According to SevenNet-l3i5 (machine-learned potential), Cd4Zn3S6Se in R3m, No. 160 (-0.5% biaxial strain in the (0001) plane) has a mean atomic volume of 23.9 Å^3/atom.
According to r²SCAN, NaFeO6Br in P312, No. 149 has a mean atomic volume of 11.6 Å^3/atom.
According to MS2, CsAuSe in Cmcm, No. 63 has a mean atomic volume of 36.7 Å^3/atom. Experiment gives it a volume of 35.34 Å³/atom (diffraction).
At the HSE06 level, In4Al2NSbAs4 in Pm, No. 6 shows a mean atomic volume of 25.0 Å^3/atom.
At the PBEsol level, Al2O3 in Pnnm, No. 58 shows a mean atomic volume of 13.6 Å^3/atom. Experimentally, Al2O3 (R-3c) has a volume of 8.47 Å³/atom (diffraction).
According to LDA, fluorite-type CoSi2 (-1% biaxial strain in the (111) plane) has a mean atomic volume of 12.2 Å^3/atom. Measurements on unstrained CoSi2 (Fm-3m) find a volume of 12.87 Å³/atom (diffraction).
At the HSE06 level, SnSe2 in I-42d, No. 122 shows a mean atomic volume of 33.5 Å^3/atom. Experiment gives SnSe2 (P-3m1) a volume of 25.64 Å³/atom (diffraction).
At the OFR2 level, Pb2H2O2ClBr in P3m1, No. 156 shows a mean atomic volume of 18.9 Å^3/atom.
According to rVV10, AgCN in P6mm (remark: doubtful: it relaxed to a cell whose proportions differ from the given one's by over 8%) has a mean atomic volume of 17.5 Å^3/atom.
At the r2SCAN+SOC level, Ga2Al2AsP3 in P3m1 shows a mean atomic volume of 21.0 Å^3/atom.
According to PBEsol, AgHg2TlSe2S2 in Cm, No. 8 has a mean atomic volume of 26.8 Å^3/atom.
At the PBEsol level, Pb3Sn3Se2Te4 in C2/m, No. 12 (+3% biaxial strain in the (010) plane) shows a mean atomic volume of 31.8 Å^3/atom.
According to MACE-MPA-0 (machine-learned potential), Ca2InSbO6 in C2/m, No. 12 (+1.6% biaxial strain in the (100) plane) has a mean atomic volume of 13.4 Å^3/atom.
According to r2SCAN+rVV10, IrGe2 in Pnnm, No. 58 has a mean atomic volume of 17.0 Å^3/atom.
According to PBEsol, MnCo2Zn4 in R-3m (remark: doubtful: the cells may differ in a second way, such as a distortion that only some of them made, so their differences needn't come from the stated change) has a mean atomic volume of 12.1 Å^3/atom.
At the PBEsol level, Be4CdTe5 in I-4m2, No. 119 (+1.6% uniaxial strain along [001]) shows a mean atomic volume of 24.3 Å^3/atom.
According to MS1, Al4As3Sb in Pmm2, No. 25 (-0.5% biaxial strain in the (001) plane) has a mean atomic volume of 24.6 Å^3/atom.
At the r²SCAN level, CdAl2Te4 in P4/nbm, No. 125 shows a mean atomic volume of 31.1 Å^3/atom.
At the PBEsol+D3(BJ) level, BeZn3Te4 in P-43m (+1.5% biaxial strain in the (111) plane) shows a mean atomic volume of 25.9 Å^3/atom.
According to r²SCAN, Hf2SiGeO8 in I-4m2, No. 119 has a mean atomic volume of 11.2 Å^3/atom.
At the SG4 level, CoGe2 in Fm-3m, No. 225 shows a mean atomic volume of 14.5 Å^3/atom.
At the PBEsol level, Sc3PS2 in C2/m shows a mean atomic volume of 17.4 Å^3/atom.
According to PBEsol, V3Pt5 in Amm2 has a mean atomic volume of 14.1 Å^3/atom.
According to LDA, Mg2HgZn2Se5 in R3m has a mean atomic volume of 24.4 Å^3/atom.